Simulation summary

monoclinic In7GdSe19S (10-1) in P2_1, monoclinic was studied in r2SCAN+rVV10, where its surface energy per unit area equals 0.2 J/m^2.
Within HSEsol, monoclinic In3AsSe3 in Cm, monoclinic is found to have a mean atomic volume of 29 A^3/atom.
orthorhombic Al2CoTi2Si in Cmcm, orthorhombic was studied in DFT-r2SCAN, where its heat of formation equals -0.6 eV/atom.
Within DFT-r2SCAN, Tl12Ru12O41 in I-4m2 is found to have a heat of formation of -1.1 eV/atom.
monoclinic Ta8PdSr11O32 in P2, monoclinic was studied in DFT-HSE06, where its theoretical bandgap equals 3.3 eV.
monoclinic Zr6Ra2N9 in P2_1/c, monoclinic was studied in DFT-r2SCAN, where its net magnetic moment μ equals 0.0 μB/atom.
anosovite-type Ta3N5 was studied in DFT-PBEsol, where its heat of formation equals -1.1 eV/atom. When Ta3N5 (Cmcm) is measured, the formation enthalpy is -1.101 eV/atom (powder, high-temperature oxide melt drop solution calorimetry).
monoclinic AlTeO4H (001) in P2_1/m, monoclinic was studied in r2SCAN+D4, where its surface energy per unit area equals 0.4 J/m^2.
Within DFT-HSE06, monoclinic RbCsC2O4 in P2_1/c, monoclinic is found to have a theoretical Eg (direct) of 6.00 eV and a theoretical Eg^SOC of 5.95 eV.
monoclinic IrY2O6 in P2_1/c, monoclinic was studied in DFT-HSE06, where its theoretical Eg (direct) equals 1.85 eV and its theoretical Eg^SOC equals 1.74 eV.
triclinic CuAs11S12Br12 in P1, triclinic was studied in HSE06+D3, where its heat of formation equals -0.2 eV/atom.
Within DFT-r2SCAN, rhombohedral AgRb5P2 in R-3m, rhombohedral is found to have a K0 of 19 GPa.